DFT results

Formula; Space group; Case; Method; Remark; Result; expt.
Fe3Ge; Fm-3m; +2.4% uniaxial strain along [111], other dimensions held; r²SCAN; -; "density of states within about 0.2 eV of the Fermi level 0.840 states/eV per atom; mean Fermi velocity 3.329 10⁵ m/s; spin polarisation near the Fermi level -55.13 %; largest spin moment on one atom 2.730 μB; energy relative to the unstrained cell 5.586 meV/atom; uniaxial stress, positive in tension 5.795 GPa"; unstrained Fe3Ge (Pm-3m): ordered moment = 2.2 μB (for Fe, magnetization and Mossbauer spectroscopy)
TiSiC2; P63mc; -; PET-OMAD-S+D3(BJ) (machine-learned potential); without LO-TO splitting; highest zone-center phonon 806 cm-1; -
ScGa2AlN4; Pmm2; +3% uniaxial strain along [100]; r²SCAN; -; "energy relative to the unstrained cell 7.925 meV/atom; uniaxial stress, positive in tension 7.093 GPa"; -
NbWRuC3; Cm; -; HSE; doubtful: it includes the strain energy of another functional's geometry; formation energy -0.04 eV/atom; -
AlBNAs; Pmm2; lattice parameters set to AlBNP values; r²SCAN; without LO-TO splitting; highest zone-center phonon 816 cm-1; -
NiAl3; C2/m; +2% uniaxial strain along [100]; r²SCAN; -; "longest distance from Al to its first shell of neighbours 2.879 Å; mean transverse strain -0.782 %"; -
ZnAsS; Pmn21; -; r²SCAN; -; "density 5.049 g/cm³; mean distance to the nearest neighbour 2.293 Å; lattice constant a 3.482 Å; lattice constant b 5.151 Å; lattice constant c 6.320 Å; mean distance from the Zn site to its 6 nearest neighbours 2.569 Å"; -
SrZn2P; I-4m2; -; GGA-PBEsol; -; bulk modulus 58 GPa; -
Mg2Zr3O8; C2/m; -; PBE0; -; theoretical smallest direct gap 6.462 eV; -
Nb2Ti2CN; Pm; -; PET-OMat-S (machine-learned potential); -; lowest optical phonon at the zone centre (negative if imaginary) 118.7 cm⁻¹; -
CdHg3O4; Pm; ε_biax = -1% in the (010) plane; HSE06+D3(BJ); -; lowest optical phonon at the zone centre (negative if imaginary) -66.38 cm⁻¹; -
Sn2Cd3SSe4; Imm2; on the lattice of Zn2Cd3SSe4; GGA-PBEsol; -; theoretical smallest direct gap 0.846 eV; -